NbMo2 (#164); PET-MAD-S 1.6 (machine-learned potential); formation energy: 0.34 eV per atom
Rb3TlGa4Se4Te4 (#21); DFT-PBEsol; average distance between Rb and its 10 nearest neighbours: 3.542 Å
CrSiTe3 (#148); DFT (LDA); maximum atom-resolved spin moment: 3.031 Bohr magnetons [measured: ordered moment 2.86 μB (layered rhombohedral, single crystal, for Cr, 2 K, dc magnetization)]
GaAl2As2Sb (#156), (11-20) slab, 8.3 Å film; DFT-PBEsol; mean NN distance: 2.481 Å; height difference between the highest and lowest nuclei in the film: 7.262 Å; minimum distance between any two atoms: 2.436 Å
Si5C (#119), point defect N(C), 1 in 5; MACE-MPA-0 (machine-learned potential) (remark: doubtful: it relaxed to a cell whose proportions differ from the given one's by over 8%); substitutional energy: -0.63 eV
CaFCl (#156), isolated sheet, 1 layer; HSE06@PBE; calculated E_g (direct): 5.498 eV
LiGaSSe (#156); DFT-PBE; average volume per atom: 18.3 Å³ per atom
GeSi2 (#12), (100) slab, 11.7 Å film, hydrogen-capped; DFT-PBEsol; z_max − z_min of the non-H nuclei in the slab: 9.679 Å; minimum pair distance r_min (H atoms omitted): 2.345 Å